Simulation summary

GGA-PBEsol gives ZrGeTe in P4/nmm, no. 129 an energy of formation of -0.87 eV per atom. GGA-PBEsol predicts that Ag2Hf2NbPO10 in C2, no. 5 has a mean electronic relative permittivity of 4.145 and a long-wavelength refractive index (mean over directions) of 2.036. LDA gives BaPbTi3O8 in Cm, no. 8 a calculated band gap of 2.28 eV. HSE predicts that CaO (calcia) in Pm-3m, no. 221 has a calculated band gap of 4.49 eV. As measured, CaO (Fm-3m) has a band gap of 7.0 eV. optB86b-vdW predicts that Ge2BiGaSe5 in Cm, no. 8 (on the lattice of Ge2BiSbSe5) has a calculated band gap of 0.38 eV. HSE gives Rb2NaIrO6 in Fm-3m, no. 225 a volume of 15.4 Å³ per atom. r²SCAN predicts that Cs2SeCl4Br2 in I4/mmm, no. 139 (+1.5% biaxial strain in the (001) plane) has a lowest optical phonon at the zone centre (negative if imaginary) of 40.92 cm⁻¹, a mean electronic relative permittivity of 3.430, a long-wavelength refractive index (mean over directions) of 1.852 and a birefringence (extraordinary less ordinary index) of 0.102. PBEsol0 predicts that Ag2CdSiSe2Te2 in C2, no. 5 has a volume of 27.5 Å³ per atom.